GGA-PBEsol gives BaSrCuP2 (Cmc21) (+1% biaxial strain in the (001) plane) a D(E) averaged from about 0.2 eV below to about 0.2 eV above E_F of 0.619 states/eV per atom, a strain energy per atom of 1.219 meV atom⁻¹ and a mean in-plane stress (negative in compression) of 0.793 GPa.
TASK predicts that tetragonal MnNb₅ (No. 123) has a D(E) averaged from about 0.2 eV below to about 0.2 eV above E_F of 0.868 states/eV per atom.
DFT-LDA predicts that rhombohedral IrCo₃Ti₂ (No. 166) has a D(E) averaged from about 0.2 eV below to about 0.2 eV above E_F of 1.403 states/eV per atom.
r²SCAN gives hexagonal FeB (No. 187) a D(E) averaged from about 0.2 eV below to about 0.2 eV above E_F of 0.405 states/eV per atom and a mean Fermi speed of 3.928 10⁵ m/s.
vdW-DF3-opt2 predicts that MnP-type RuP (4 GPa) has a D(E) averaged from about 0.2 eV below to about 0.2 eV above E_F of 0.545 states/eV per atom.
r²SCAN predicts that tetragonal Zn₂Pt₂Sm (No. 123) (+0.8% isotropic strain within the (110) plane) has a D(E) averaged from about 0.2 eV below to about 0.2 eV above E_F of 0.872 states/eV per atom, a spin polarisation near the Fermi level of 59.80 % and a mean in-plane stress (negative in compression) of 0.986 GPa.
BLYP predicts that AlB2-type NbB2 (P6/mmm) has a D(E) averaged from about 0.2 eV below to about 0.2 eV above E_F of 0.351 states/eV per atom and a mean Fermi speed of 7.984 10⁵ m/s.
AM05 gives TiNi7 (P-6m2) (on the lattice of VNi7) (remark: doubtful) a D(E) averaged from about 0.2 eV below to about 0.2 eV above E_F of 1.602 states/eV per atom and a spin polarisation near the Fermi level of -29.39 %.
GGA-PBEsol gives alpha-CW2 (P-3m1) a D(E) averaged from about 0.2 eV below to about 0.2 eV above E_F of 0.462 states/eV per atom, a mean Fermi speed of 6.953 10⁵ m/s, a modulus of rigidity (Hill average) of 168.1 GPa, a Young's modulus E in the Hill approximation of 431.8 GPa, a C11 of 541.5 GPa and a C12 of 163.6 GPa. Experimentally, CW2 (β) has a Young's modulus of 420 GPa.
GGA-PBEsol gives cubic Ru₇Rh (No. 225) (lattice parameters set to RhCo₇ values) (remark: doubtful) a D(E) averaged from about 0.2 eV below to about 0.2 eV above E_F of 0.728 states/eV per atom.
GGA-PBEsol gives cubic Fe₃Ge (No. 221) ([001] axis strained by +2%, remaining dimensions unchanged) a D(E) averaged from about 0.2 eV below to about 0.2 eV above E_F of 0.782 states/eV per atom, a mean Fermi speed of 2.404 10⁵ m/s, a spin polarisation near the Fermi level of -64.45 %, a maximum site-projected spin moment of 2.153 Bohr magnetons, a MCA energy (positive for easy-axis anisotropy) of 0.031 meV atom⁻¹ and a magnetocrystalline anisotropy energy density (positive for an easy axis) of 0.428 MJ/m³. Measurements on unstrained Fe3Ge (Pm-3m) find an ordered moment of 2.2 μB (for Fe, magnetization and Mossbauer spectroscopy).
r²SCAN gives rhombohedral Al₅PAs₄ (No. 166) (uniaxial strain ε = +1.2% along [0001]) a D(E) averaged from about 0.2 eV below to about 0.2 eV above E_F of 0.311 states/eV per atom, a strain energy per atom of 0.826 meV atom⁻¹ and a uniaxial stress (+ tensile, − compressive) of 1.449 GPa.